1. WPt<sub>3</sub>Se<sub>8</sub> (space group C2/m, No. 12): HSE06 calculated band gap 0.00 eV
2. LaScO<sub>3</sub> (space group Imma, No. 74), constrained to the LaYO<sub>3</sub> lattice: B1WC calculated band gap 4.99 eV [measured: unstrained LaScO3 (Pnma): band gap 6.0 eV (onset of optical conductivity)]
3. BaP2O4H4 (space group Ccce): evGW0@r2SCAN calculated band gap 7.98 eV
4. Cd5Hg2Se7 (space group R3m): HSE06 calculated band gap 0.80 eV